Within HSE12s, D019 InTi3 (P6_3/mmc, No. 194) is found to have a mean atomic volume of 17.8 Å^3/atom.

NbHfLuO6 (P-31c, No. 163) was studied in DFT (PBEsol), where its formation energy from the elements equals -3.23 eV/atom.

Within PET-MAD-S 1.6 (machine-learned potential), Ga3InP2Sb2 (P-4m2, No. 115) (-3% biaxial strain in the (001) plane) is found to have an energy relative to the unstrained structure of 13.67 meV atom⁻¹ and a mean in-plane stress σ_∥ (positive = tensile) of -2.929 GPa.

V2ZrTiN4 (P3m1, No. 156) (on the lattice of TiNbV2N4) was studied in r2SCAN meta-GGA, where its intrinsic resistivity at 300 K equals 62.0 micro-ohm cm.

Within r2SCAN meta-GGA, AgCuAl2Te4 (I-4) is found to have a min. optical phonon freq. at Γ (imag. as negative) of 44.63 cm-1, a κ_l,avg (300 K) of 3.882 W/m·K, a lattice thermal conductivity κ_⊥ (normal to c) at 300 K of 4.001 W/m·K, a κ_ph ∥ c at 300 K of 3.645 W/m·K and an orientation-averaged phonon thermal conductivity at 300 K for isotopically pure material of 3.915 W/m·K.

Within r2SCAN meta-GGA, InZrSb2 (Amm2, No. 38) is found to have a formation energy from the elements of -0.43 eV/atom.

Within r2SCAN meta-GGA, Pb2RbCsI6 (Pmn2_1, No. 31) is found to have a mean atomic volume of 45.4 Å^3/atom.

Within HISS+SOC, Ba2ZnWO6 (Fm-3m) is found to have a calculated direct band gap of 5.423 eV.

AlIn3As3Sb (Pmm2, No. 25) (at 1.5 GPa) was studied in DFT (PBEsol), where its min. optical phonon freq. at Γ (imag. as negative) equals 35.49 cm-1.

Within r2SCAN meta-GGA, monoclinic BaCO3 (P21/m) is found to have a volumetric mass density of 4.178 g cm⁻³, a mean nearest-neighbor separation of 1.572 angstrom, a lattice parameter along the a axis of 4.553 angstrom, a unit cell dimension b of 5.298 angstrom, a cell angle beta (conventional cell) of 109.0 ° and a mean C-site bond distance (CN = 3) of 1.289 angstrom. When BaCO3 (Pnma) is measured, the density is 4.3 g/cm³ (synthetic).

BiAgFr2Br3Cl3 (Fmm2, No. 42) was studied in r2SCAN meta-GGA, where its hole conductivity effective mass (directional harmonic mean) equals 0.401 m_0 and its maximum zone-centre phonon frequency ω_max of the modelled cell equals 235.7 cm-1.

WPt2S6 (C2/m) was studied in r2SCAN+rVV10, where its mean W-site bond distance (CN = 6) equals 2.426 angstrom.

W3Ta2Mo (Cmm2, No. 35) was studied in r2SCAN+SOC, where its mean atomic volume equals 16.5 Å^3/atom.

Tl2Li2STe3 (C2, No. 5) (+1% biaxial strain in the (001) plane, other dimensions held) was studied in HSE06 hybrid DFT, where its mean nearest-neighbor separation equals 2.616 angstrom, its d_min(Tl–first shell) equals 2.602 angstrom and its longest Tl–neighbour distance in the first coordination sphere equals 2.860 angstrom.

CdSnS2 (P3m1, No. 156) (on the lattice of SnHgS2) was studied in WC, where its density of states within about 0.2 eV of the Fermi energy equals 0.248 states/eV per atom.

Within r2SCAN meta-GGA, FrCsAt2 (P4/mmm) (remark: without LO-TO splitting) is found to have a maximum zone-center phonon frequency (no LO-TO splitting) of 53 cm-1.

Ga3AgAs2Se2 (P-4m2, No. 115) (+2.4% biaxial strain in the (110) plane) was studied in r2SCAN meta-GGA, where its min. optical phonon freq. at Γ (imag. as negative) equals 31.03 cm-1.

Within HSE06 hybrid DFT, Zr3Sc2N4 (P-3m1, No. 164) (remark: doubtful: it includes the strain energy of another functional's geometry) is found to have a formation energy from the elements of -1.77 eV/atom.

Li3SO4F (P-43m) was studied in HSE06 hybrid DFT, where its formation energy from the elements equals -2.11 eV/atom.

Within GFN1-xTB (tight binding), Cu7Si (Fm-3m, No. 225) is found to have a mean atomic volume of 13.9 Å^3/atom.

Within rev-vdW-DF2, In2NaCl3 (C2/m, No. 12) is found to have a mean atomic volume of 29.0 Å^3/atom.

Within HSE06 hybrid DFT, Pt2Si (diplatinum silicide) (Immm, No. 71) is found to have a mean atomic volume of 14.3 Å^3/atom. As measured, Pt2Si (I4/mmm) has a volume of 15.49 Å³/atom (diffraction).

Within r2SCAN meta-GGA, CaGeO3 perovskite (Pnma) is found to have a mean atomic volume of 10.4 Å^3/atom. Experimentally, CaGeO3 (Pnma) has a volume of 10.32 Å³/atom (diffraction).

Within HISS+SOC, WIrCu (P4/nmm) (on the lattice of RuIrCu) is found to have a density of states within about 0.2 eV of the Fermi energy of 0.488 states/eV per atom.